First-principles data

Pb₃SnSe₄ (I4/mmm, No. 139) | vdW-DF-cx | theoretical band gap: 0.0 eV
Sc2LiAgSe4 (Ima2) | HSE06 | theoretical band gap: 1.5 eV
ordered In₀.₂Ga₀.₂Al₀.₆Sb (Cm, No. 8), -0.8% biaxial strain parallel to (001) | r²SCANh | theoretical band gap: 1.5 eV
TiMoRuIr₅ (Pmm2, No. 25) | PBEsol | theoretical band gap: 0.0 eV
Ga₃AsSeS₂ (Cm, No. 8) | r2SCAN | theoretical band gap: 0.3 eV
Mn₃Fe₂Pt (P3m1, No. 156) | AM05 (remark: not the ground state) | theoretical band gap: 0.0 eV
FeGa4Al (I4/mcm) | PBEsol+DMFT | theoretical band gap: 0.0 eV
Pb5Si8C (R3m) | r2SCAN | theoretical band gap: 0.0 eV
Ne (Fm-3m, No. 225) | PBEsol+D3(BJ) | theoretical band gap: 11.8 eV [measured: Ne (Fm-3m): band gap 21.58 eV (at an unstated temperature, by optical transmission, on a film)]
MgLaZn₂In (F222, No. 22), atomic ordering with I-4m2 symmetry | TASK | theoretical band gap: 0.0 eV
MgPt₅Pd₂ (I4/mmm, No. 139) | HSE06 | theoretical band gap: 0.0 eV
TiPdNi₄ (F-43m, No. 216), -2.4% axial strain in the [001] direction | vdW-DF2 | theoretical band gap: 0.0 eV
CaIr₂In₇ (I4/mmm, No. 139) | optB88-vdW | theoretical band gap: 0.0 eV
Ta₂SiSeTe (P3m1, No. 156) | r²SCAN+D3(BJ) | theoretical band gap: 0.0 eV
MoCrSb₄ (Cm, No. 8), +1.2% biaxial strain parallel to (001) | HSE06 | theoretical band gap: 0.0 eV
Y₂Hf₃N₄ (P-3m1, No. 164) | r²SCAN+SOC | theoretical band gap: 0.0 eV